Simulation summary

When hexagonal Laves phase LaOs2 is calculated with GGA-PBE, the magnetic moment per atom is 0.0 μB/atom.
We ran PBE+D3 on BiErO9W2 (Pnma, No. 62) and found that its volume is 14 Å3/atom. Experiment gives it a volume of 13.79 Å³/atom (293 K, diffraction).
When Mn5O12Si3 garnet is calculated with RPBE, the magnetic moment per atom is 0.1 μB/atom.
When AuGeY (P6_3mc, No. 186) is calculated with HSEsol, the volume is 20 Å3/atom. In experiments on AuGeY (P63mc), the volume is 20.52 Å³/atom (diffraction).